Simulation summary

## Li₄AgBr₅ in I4/mmm, no. 139
PBE results
volume: 22.1 Å3/atom

## ZrMoO5 in Pm, -1% biaxial strain in the (010) plane
PBE results
harmonic average of the effective mass of holes over crystal directions: 1.891 m_e

## Mn₂NiO₃ in P3̄m1, no. 164
HSEsol results
largest atomic spin magnetic moment: 4.196 Bohr magnetons

## V₂Mo₄TlO₁₇ in P3̄m1, no. 164
PBE+U results
cell parameter a: 5.489 Å
c: 14.37 Å

## Al₃As₂Sb in Imm2, no. 44, +2% biaxial strain in the (001) plane, other dimensions held
HSE06@PBE results
calculated minimum direct energy gap: 1.777 eV

## LaLuS₃ in P3m1, no. 156
PBE results
formation energy: -2.01 eV atom⁻¹

## wurtzite InP, +4.5% uniaxial strain along [0001]
revPBE results
volume: 28.2 Å3/atom
lab value: unstrained InP (F-43m): volume 25.03 Å³/atom (diffraction)

## ordered Si₀.₁₂₅Ge₀.₈₇₅ in Pmm2, no. 25, +2% biaxial strain in the (100) plane, other dimensions held
PBE0 results
remark: doubtful: the run may have ended in a false, metastable or unconverged electronic or spin state
calculated minimum direct energy gap: 0.498 eV